DFT results

RuB (P63/mmc) | PET-OMAD-S (machine-learned potential) | incompressibility: 299 GPa [observed: RuB (P-6m2): bulk modulus 261 GPa (powder)]